formula	space group	case	method	result	observed
GaAlIn2S4	C2	P = 6 GPa	DFT (PBEsol)	lattice constant a 9.368 Å; lattice constant b 7.286 Å; lattice constant c 5.889 Å; density 4.830 g/cm³; mean distance to the nearest neighbour 2.432 Å; shortest distance from Al to its first shell of neighbours 2.257 Å	-
AlCsAsH	P3m1	(0001)-plane biaxial strain: +2.4%	hybrid DFT (HSE06)	lattice constant a 4.244 Å; lattice constant c 6.566 Å; density 3.823 g/cm³; mean distance to the nearest neighbour 2.165 Å; shortest distance from As to its first shell of neighbours 2.550 Å; longest distance from As to its first shell of neighbours 2.550 Å	-
Mg5SSeTe3	R3m	-	hybrid DFT (HSE06)	lattice constant a 4.371 Å; lattice constant c 53.89 Å; density 3.438 g/cm³; mean distance to the nearest neighbour 2.622 Å; shortest distance from S to its first shell of neighbours 2.441 Å; longest distance from S to its first shell of neighbours 2.599 Å	-
CdHg2Te3	P-3m1	-	DFT (r2SCAN)	lattice constant a 4.308 Å; lattice constant c 10.55 Å; density 8.776 g/cm³; mean distance to the nearest neighbour 3.031 Å	-
U	Im-3m	-	DFT (r2SCAN)	lattice constant a 3.404 Å; density 20.05 g/cm³; mean distance to the nearest neighbour 2.948 Å	a = 3.524 Å (γ, A2, high-temperature phase), density 18.06 g/cm³ (γ, bcc, high-temperature phase)
La3Cu3Sb4	I-43d	at 6 GPa	DFT (PBEsol)	lattice constant a 9.539 Å; density 8.376 g/cm³; mean distance to the nearest neighbour 2.738 Å; shortest distance from Cu to its first shell of neighbours 2.659 Å; longest distance from Cu to its first shell of neighbours 2.921 Å; change in volume -6.286 %	La3Cu3Sb4 (I-43d) at ambient pressure: a = 9.83 Å
PtCuNb16	Cmmm	(010)-plane biaxial strain: +2.4%	DFT (r2SCAN)	lattice constant a 10.17 Å; lattice constant b 13.40 Å; lattice constant c 4.708 Å; density 9.034 g/cm³; mean distance to the nearest neighbour 2.770 Å; shortest distance from Pt to its first shell of neighbours 2.801 Å	-
Ni2CoHf3Si3	P3m1	+3% uniaxial deformation along [0001]	DFT (r2SCAN)	lattice constant a 3.901 Å; lattice constant c 11.13 Å; density 9.011 g/cm³; mean distance to the nearest neighbour 2.436 Å; shortest distance from Ni to its first shell of neighbours 2.382 Å; longest distance from Ni to its first shell of neighbours 3.276 Å	-